| Formula | Space group | Case | Functional | Remark | Result | measured |
|---|---|---|---|---|---|---|
| Heusler MnIr2Al | Fm-3m | - | HISS | - | wavenumber of the lowest-lying optical phonon at the Brillouin zone centre (negative if imaginary) 169.9 cm⁻¹ | - |
| BaGa₃Al₄ | P4/mmm | - | PET-OMat-S (machine-learned potential) | - | enthalpy of formation -0.20 eV atom⁻¹ | - |
| Sr₃Zn | P4/mmm | - | hybrid DFT (HSE06) | - | electronic DOS in a window of about ±0.2 eV centered on the Fermi energy 0.693 states/eV per atom; average Fermi velocity 4.276 10⁵ m/s | - |
| Hf₂Nb₂VN₅ | P3m1 | - | DFT-LDA | doubtful: it includes the strain energy of another functional's geometry | enthalpy of formation -1.82 eV atom⁻¹ | - |
| Mg₅CdZn₄Sn₂ | I4/mmm | (001) in-plane biaxial strain of +1.6% | DFT (PBEsol) | - | mean atomic volume 19.6 Å³ per atom | - |
| V₂MoAu | P4/mmm | - | HSEsol | - | C13 169.3 GPa; C33 333.2 GPa; C44 70.37 GPa; Poisson's ratio (Voigt–Reuss–Hill average) 0.368; longitudinal wave velocity of the polycrystalline aggregate 5.291 km/s; speed of sound (shear waves, polycrystal) 2.416 km/s | - |
| Bi₂Se₃ (dibismuth triselenide) | P4̄2₁c | - | SevenNet-l3i5 (machine-learned potential) | - | mean atomic volume 35.3 Å³ per atom | Bi2Se3 (R-3m): volume 28.38 Å³/atom (diffraction) |
| GeSi | I4/mmm | - | DFT-LDA | - | computed Eg 0.00 eV | Si0.5Ge0.5 (alloy, amorphous): optical gap 1.43 eV (film, hydrogenated a-Si,Ge:H, about 50 at.% Ge, magnetron sputtered, Tauc plot) |
| MgCdAg₂Sc₂Te₆ | P1 | - | DFT-LDA | doubtful | electron effective mass m* 0.89 m0 | - |
| YPd | Cmcm | - | hybrid DFT (HSE06) | - | mean atomic volume 22.5 Å³ per atom | - |
| KAu (potassium auride) | Fm3̄m | - | vdW-DF-cx | - | computed Eg^dir 2.299 eV | - |
| ScAg | Cmcm | - | PET-OMAD-S (machine-learned potential) | without LO-TO splitting | top zone-centre optical mode 202 cm⁻¹ | - |